Co-Pd-Ni compound CoPdNi2 in No. 160, (0001) biaxial strain, ε = +1.2% by PET-OMat-S (machine-learned potential) -> V/N 12.3 Å^3/atom
B2 PdCu in No. 221 by GGA-PBEsol -> V/N 13.0 Å^3/atom; vs expt.: volume = 13.34 Å³/atom (diffraction)
potassium sodium tantalum oxide K2NaTa3O9 in No. 164 by HSE06 -> V/N 12.5 Å^3/atom
F1 Na1 Rb2 Te1 in No. 123 by PBEsol+D3 -> V/N 28.8 Å^3/atom
Al3 Ir1 Rh2 Ru3 Ti3 in No. 44 by BEEF-vdW -> V/N 14.2 Å^3/atom
Mn-Fe-Al compound MnFeAl4 in No. 123 by r²SCAN (remark: doubtful) -> V/N 13.2 Å^3/atom
C1 Si2 Sr1 Ta2 in No. 123 by LAK -> V/N 18.1 Å^3/atom
lithium lanthanum yttrium telluride Li2LaYTe4 in No. 10 by PET-MAD-S 1.6 (machine-learned potential) -> V/N 30.0 Å^3/atom
MgBeSn2P2As2 in P1 by GGA-PBEsol -> V/N 23.2 Å^3/atom
Co1 Ir3 Sb4 Te4 in No. 146 by vdW-DF3-opt1 -> V/N 21.8 Å^3/atom
Ge3 Nb4 Ni4 Si1 in No. 107, uniaxial [110] strain of -0.75% by SevenNet-0 (machine-learned potential) -> V/N 14.4 Å^3/atom
V-Ti-W compound VTi2W3 in No. 123 by MACE-MPA-0 (machine-learned potential) -> V/N 15.5 Å^3/atom
HgZn3Te4 in Amm2 by r²SCAN -> V/N 30.2 Å^3/atom
As4 Ga1 In4 Sb1 in No. 160 by r²SCAN+D3(BJ) -> V/N 28.2 Å^3/atom
NbTi2C2N in Amm2 by optPBE-vdW -> V/N 10.9 Å^3/atom
Hf4 P1 Si1 in No. 97 by r²SCAN -> V/N 18.0 Å^3/atom
Fe-Rh compound FeRh4 in No. 87 by r²SCAN (remark: not the ground state) -> V/N 13.6 Å^3/atom
Y2PtPdP2 in P-6m2 by r²SCAN -> V/N 18.9 Å^3/atom
ruthenium silicide Ru5Si in No. 65 by GGA-PBEsol -> V/N 13.3 Å^3/atom
zirconium telluride Zr3Te2 in No. 139 by r²SCAN+D3(BJ)-ATM -> V/N 25.7 Å^3/atom
Mg-Co-Cu compound Mg3Co2Cu in No. 65 by vdW-DF-cx -> V/N 14.1 Å^3/atom
C1 Si6 Sn5 in No. 5 by HSE06 -> V/N 23.2 Å^3/atom
S2 Te1 Zn3 in No. 119 by PET-OMat-S (machine-learned potential) -> V/N 23.1 Å^3/atom
potassium zinc gallium selenide KZn2GaSe4 in No. 82 by MACE-MPA-0 (machine-learned potential) -> V/N 28.0 Å^3/atom
silver lithium aluminum selenide AgLiAl2Se4 in No. 82 by WC -> V/N 23.6 Å^3/atom
Hf-Nb compound HfNb2 in No. 189 by PET-OMat-S (machine-learned potential) -> V/N 19.9 Å^3/atom
fergusonite YTaO4 in No. 15 by PET-OMAD-S (machine-learned potential) -> V/N 12.1 Å^3/atom; vs expt.: YTaO4 (P2/c): volume = 12.22 Å³/atom (diffraction)
As1 Ga5 N4 in No. 44 by r²SCAN -> V/N 13.2 Å^3/atom
Nb2CrMn in Fm-3m, -2% uniaxial strain along [001] by HISS -> V/N 14.1 Å^3/atom
barium lead sulfide BaPb2S3 in No. 71 by r²SCAN -> V/N 28.8 Å^3/atom
TiS2 in P63mc by vdW-DF3-opt2 -> V/N 19.1 Å^3/atom; vs expt.: TiS2 (C2/m): volume = 39.12 Å³/atom (diffraction)
GaAl2P3 in P31m by PET-MAD-S 1.6 (machine-learned potential) -> V/N 20.5 Å^3/atom